Simulation summary

We ran PBE+D3 on a (010)-oriented monoclinic Si3GeC2 surface (Cc, monoclinic) (t_film = 15.2 Å) (remark: doubtful: it includes the strain energy of another functional's geometry) and found that its surface energy σ is 1.6 J/m².
When SrHfTaNbO8 (Cm) is calculated with GGA-PBEsol, the E_f is -3.1 eV/atom.
We ran DFT-LDA on a (110)-oriented tetragonal TiZrCN surface (P4/mmm, tetragonal) (t_film = 9.0 Å) and found that its D(E) averaged from about 0.2 eV below to about 0.2 eV above E_F is 0.275 states/eV per atom.
Experiment gives MnFeAl2 (alloy, Pm-3m) a saturation moment per atom of 0.44 μB (2 K, SQUID). We ran DFT-LDA on tetragonal MnFeAl2 (P4/mmm, tetragonal) and found that its net magnetization is 0.6 Bohr magnetons per atom.
We ran PBE+D3(BJ) on a 2D form of trigonal vanadium disulfide (VS2) (P-3m1, trigonal) (thickness of 2 layers) and found that its vacuum work function is 5.5 eV.
We ran SevenNet-0 (machine-learned potential) on a (001)-oriented tetragonal ZrNi4As2 surface (P4_2/mnm, tetragonal) (t_film = 9.3 Å) and found that its surface energy σ is 1.3 J/m².
When monoclinic BaLa2ZrO6 (P2_1/c, monoclinic) is calculated with GGA-PBEsol, the calculated smallest valence-to-conduction band gap at the same k-point is 2.385 eV.
When V_N^× (site 2 of 3) in hexagonal Hf5ZrN6 (P-6m2, hexagonal) (calculated in a cell of 48 atoms) is calculated with GGA-PBE, the D(E) averaged from about 0.4 eV below to about 0.4 eV above E_F is 0.271 states/eV per atom.